First-principles data

At the PBEsol level, tetragonal W<sub>3</sub>MoS<sub>12</sub> (P4mm, No. 99) shows a volume per atom of 28.9 A^3/atom.
According to HSE06@PBE, 2H-zinc sulphide (under biaxial strain of +1% in the (0001) plane) has a calculated bandgap of 3.17 eV. When unstrained ZnS (2H, P63mc) is measured, the band gap is 3.91 eV (2 K, gap at Gamma).
According to PBE+D3(BJ), cubic AlGaAs<sub>2</sub> (F-43m, No. 216) (remark: doubtful: it includes the strain energy of another functional's geometry) has a configurational energy (P-4m2 ordering taken as zero) of -0.690 meV atom⁻¹.
At the PET-OMat-S (machine-learned potential) level, trigonal GaAlNAs (P3m1, No. 156) shows a volume per atom of 16.5 A^3/atom.
At the PBE level, orthorhombic rhodium disulfide (RhS<sub>2</sub>) (Pnnm, No. 58) shows an electronic density of states near the Fermi level (within about 0.2 eV) of 0.726 states/eV per atom.
According to PBE+D3(BJ), CsTlBr3 (Pm-3m) has a volume per atom of 38.8 A^3/atom.
According to LDA, tetragonal YInAlN<sub>3</sub> (I4mm, No. 107) has a volume per atom of 11.8 A^3/atom.
According to r2SCAN+rVV10, trigonal In<sub>3</sub>GaSe<sub>3</sub>S (P3m1, No. 156) has a volume per atom of 27.4 A^3/atom.
At the PBEsol level, ScInGa2O6 (R3) (at 6 GPa) shows a volume per atom of 10.5 A^3/atom.
At the CHGNet 0.3.0 (machine-learned potential) level, fluorite-type cobalt disilicide (Fm-3m, No. 225) (under biaxial strain of -1.2% in the (001) plane) shows a volume per atom of 12.8 A^3/atom. As measured, unstrained CoSi2 (Fm-3m) has a volume of 12.87 Å³/atom (diffraction).
According to Stillinger-Weber (force field), Cd2SSe (P3m1) (+0.5% biaxial strain in the (0001) plane) has a total energy per atom referenced to zero strain of 0.510 meV atom⁻¹ and a ⟨σ<sub>∥</sub>⟩ (tension positive) of 0.618 GPa.
According to PBEsol, NaAg2Br2I (P3m1) (+1% biaxial strain in the (11-20) plane) has a lattice strain perpendicular to the (11-20) planes of -1.139 %.
According to PBEsol, a 2D sheet of ZrSn<sub>3</sub>S<sub>8</sub> (+1.2% equibiaxial in-plane strain) has a m<sub>e</sub>* of 0.37 m₀.
According to PBEsol, Cu2InGaO4 (C2/m) (-2% uniaxial strain along [001]) (remark: doubtful) has a hole effective mass (harmonic mean over directions) of 1.969 m₀.
According to PBEsol, a 2D sheet of indium monoselenide (InSe) (uniaxial strain ε<sub>yy</sub> = -0.8%, y in-plane and ⊥ shortest lattice vector) has an electron affinity χ of 4.31 eV.
According to PBEsol, orthorhombic Ag<sub>2</sub>ZnSnTe<sub>4</sub> (Fmm2, No. 42) has a volume per atom of 31.2 A^3/atom.